Simulation summary

crystal	symmetry	system	functional	remark	result	experiment
CoPtAg2Al4	#99	-	r²SCAN	-	atomic volume 14.6 Å^3/atom	-
AuVS2	#166	under an applied pressure of 20 GPa	r²SCAN	-	atomic volume 14.6 Å^3/atom	AuVS2 (P63/mmc) at ambient pressure: volume 16.49 Å³/atom (diffraction)
PbMgS2	I-42d	-	WC	-	atomic volume 28.5 Å^3/atom	-
LuTi2Ir2	I4/mmm	-	r²SCAN	-	formation energy -0.89 eV atom⁻¹	-
FePbTeO6	#163	-	PET-OMat-S (machine-learned potential)	doubtful: it relaxed to a cell whose proportions differ from the given one's by over 8%	transverse acoustic velocity v_T in polycrystalline form 2.746 km s⁻¹; Debye temperature from elastic wave velocities 381.5 K	-
Cs2NaBi	#194	-	PET-MAD-S 1.6 (machine-learned potential)	-	formation energy -0.53 eV atom⁻¹	-
NbCu3Al2	P63/mmc	-	GGA-PBEsol	without LO-TO splitting	highest Γ-point phonon frequency 342 1/cm	-
ordered Na0.5Li0.5TaS2	#164	-	HSE	-	calculated band gap E_g 1.05 eV	-